* NiAg2Co3 in No. 12: PET-OMat-S (machine-learned potential) bulk modulus 142 GPa
* BeMg3Te3S in Cm: vdW-DF3-opt2 (remark: doubtful: it includes the strain energy of another functional's geometry) formation energy -0.9 eV/atom
* Sc6SiGeC2 in Fm-3m: LDA volume 16 Å³/atom
* ordered Hf0.5Ti0.5Ge2 in No. 38, +2.4% biaxial strain in the (001) plane, other dimensions held: PET-OMat-S (machine-learned potential) (remark: without LO-TO splitting) highest zone-center phonon 223 cm-1
* In2CoSc3 in No. 123: PBEsol formation energy -0.5 eV/atom
* ordered CaAuP0.5As0.5 in No. 156, at 4 GPa: HSE06 calculated band gap 0.0 eV
* cubic dimagnesium silicide: r2SCAN volume 21 Å³/atom [experiment: volume 21.34 Å³/atom (diffraction)]
* BaO4IBr in No. 41: HSE06 calculated band gap 2.8 eV
* Al3AgTi4 in No. 47: r2SCAN electron-phonon coupling constant λ 0.382, electrons' mean free path at 300 K 4.190 nm
* ordered TaZr0.5Ti0.5N2 in No. 65: r2SCAN volume 11 Å³/atom
* Al5B2P2Sb5 in No. 160: r2SCAN volume 24 Å³/atom
* GeSi2 in No. 74: r2SCAN volume 21 Å³/atom
* GaCuY2 in No. 225: HSE06 density of states within about 0.2 eV of the Fermi level 0.496 states/eV per atom, mean Fermi velocity 3.762 10⁵ m/s, shear modulus (Hill average) 42.36 GPa, Young's modulus (Hill average) 105.7 GPa, elastic constant C11 118.2 GPa, elastic constant C12 45.44 GPa
* MgZr3Zn2NiAl2 in Amm2: PET-OMat-S (machine-learned potential) formation energy -0.4 eV/atom
* D022 Ga3Nb, +0.8% uniaxial strain along [001]: HSEsol calculated band gap 0.0 eV
* ordered Hg0.8Zn0.2Se0.8Te0.2 in No. 44: r2SCAN (remark: without LO-TO splitting) highest zone-center phonon 189 cm-1
* Ge3PbC4 in No. 187: GFN1-xTB (tight binding) (remark: doubtful: it relaxed to a cell whose proportions differ from the given one's by over 8%) lowest optical phonon at the zone centre (negative if imaginary) -361.1 cm⁻¹
* TlIrZrMg in No. 216: DD-RSH-CAM calculated smallest direct gap 1.366 eV
* Sn2Ni2BaO7 in No. 139: HSE06 (remark: not the ground state) formation energy -1.8 eV/atom
* Al6CuPt2 in No. 164: PET-OMAD-S (machine-learned potential) elastic constant C44 38.04 GPa, Poisson's ratio (Hill average) 0.330, longitudinal speed of sound in a polycrystal 4.934 km/s, transverse speed of sound in a polycrystal 2.486 km/s, elastic Debye temperature 325.1 K
* TiMo3Si2 in Fmm2: PBEsol calculated band gap 0.0 eV
* Pb6SSeTe4 in No. 156: LDA volume 30 Å³/atom
* Mo2P3 in No. 187: HSE06 lowest optical phonon at the zone centre (negative if imaginary) 151.3 cm⁻¹
* AlAgGeSe3S in No. 1: PBEsol (remark: doubtful) hole mass (harmonic mean over directions) 0.348 m_e
* B5N4As in Imm2: PET-OMat-S (machine-learned potential) elastic Debye temperature 1351 K
* AuLaSO2 in No. 4, -1.2% biaxial strain in the (001) plane: evGW0@r²SCAN calculated band gap 3.1 eV
* Ir2CoScB2 in No. 66: HSE06 density of states within about 0.4 eV of the Fermi level 0.237 states/eV per atom, shear modulus (Hill average) 129.9 GPa, Young's modulus (Hill average) 335.2 GPa, highest zone-centre vibration of the computed cell 880.8 cm⁻¹, Poisson's ratio (Hill average) 0.290, longitudinal speed of sound in a polycrystal 6.088 km/s
* Al4ZnCu in No. 141: LDA formation energy -0.1 eV/atom
* HfRb2Br4I2 in No. 12: rSCAN volume 38 Å³/atom
* Rh6ZrSc in No. 123: r2SCAN resistivity at 300 K 15 μΩ cm
* ZnAlPO in Pca21: DD-r²SCANH calculated band gap 2.6 eV
* ordered Hg0.6Zn0.4Te in No. 119: Stillinger-Weber (force field) lowest optical phonon at the zone centre (negative if imaginary) 29.55 cm⁻¹